Simulation summary

formula	symmetry	case	functional	result	experiment
LiLuMgAs2 (lithium lutetium magnesium arsenide)	P3m1	-	r2SCAN	modulus of elasticity in shear 49 GPa; tensile modulus 117 GPa	-
intermetallic CaAgPb	P-6m2	-	r2SCAN	enthalpy of formation -0.47 eV atom⁻¹	-
intermetallic Ta3NbIrPt3	Pmm2	treated as non-magnetic	PBE	modulus of elasticity in shear 68 GPa; tensile modulus 186 GPa	-
Sr3Nb4O12	P4/mmm	-	r2SCAN	atomic volume 13.5 Å3/atom	-
BaLa2PtO5 (barium lanthanum platinum oxide)	P4/mbm	-	r2SCAN	atomic volume 15.8 Å3/atom	volume = 15.73 Å³/atom (diffraction)
RbBF4	Pnma	-	r2SCAN+rVV10	magnetic moment 0.00 μ_B/atom	-
KTiF4	P4/mmm	-	PBEsol	mass per unit volume 2.76 g/cc; N(EF) 0.55 per eV per atom	-
LiBiSe2 (lithium bismuth selenide)	P-3m1	-	HSEsol	enthalpy of formation -0.76 eV atom⁻¹	-
PON	R3m	-	PBE	mass per unit volume 2.08 g/cc; ΔE vs. competing phases 4 meV per atom; cohesive energy of the solid 5.05 eV atom⁻¹	-
Ag2NaSeI	Fmm2	-	r2SCAN+rVV10	mass per unit volume 5.81 g/cc; ΔE vs. competing phases 94 meV per atom; cohesive energy of the solid 2.90 eV atom⁻¹	-
GdPt2Si (gadolinium platinum silicide)	Pnma	-	the learned potential PET-OMATPES	ΔE_MLIP (lowest alternative structure found minus the crystal, each at its MLIP-relaxed geometry) 28 meV per atom	-
BaNiO2 (barium nickel oxide)	Cmcm	-	r2SCAN+U	atomic volume 15.7 Å3/atom	volume = 15.66 Å³/atom (diffraction)
NaScSe2 (sodium scandium selenide)	Fd-3m	-	PBE	enthalpy of formation -1.57 eV atom⁻¹	-
intermetallic LuYBi2	R-3m	-	PBE	mass per unit volume 9.12 g/cc; ΔE vs. competing phases 0 meV per atom; cohesive energy of the solid 4.17 eV atom⁻¹; N(EF) 0.15 per eV per atom	-
MgTiNi2Sb2	I-42d	-	r2SCAN	calculated energy gap 0.44 eV	MgTiNi2Sb2 (alloy, F-43m): band gap = 0.22 eV (thermal activation of electrical conductivity)
PdCl2 (palladium chloride)	Pmma	-	PBE	atomic volume 36.0 Å3/atom	PdCl2 (Pnnm): volume = 23.33 Å³/atom (diffraction)
Ag2NiFeF7 (silver nickel iron fluoride)	Imma	-	r2SCAN+U	calculated energy gap 1.93 eV	-
Sc2WOs3	P63/mmc	-	r2SCAN	magnetic moment 0.00 μ_B/atom	-
VLaON2	Pc	-	r2SCAN+D4	enthalpy of formation -2.07 eV atom⁻¹	-
KScV3O5 (potassium scandium vanadium oxide)	Pm	-	r2SCAN+U	atomic volume 11.5 Å3/atom	-
CuNi4O5 (copper nickel oxide)	I4/m	-	r2SCAN+U	magnetic moment 0.90 μ_B/atom	-
PbB2O3F2	P3	-	HSE06	calculated energy gap 6.87 eV	-
Cs3YF6	R-3	-	r2SCAN	calculated Eg (direct) 6.77 eV	-
Fe2LaAsN	Cmcm	-	r2SCAN	enthalpy of formation -0.80 eV atom⁻¹	-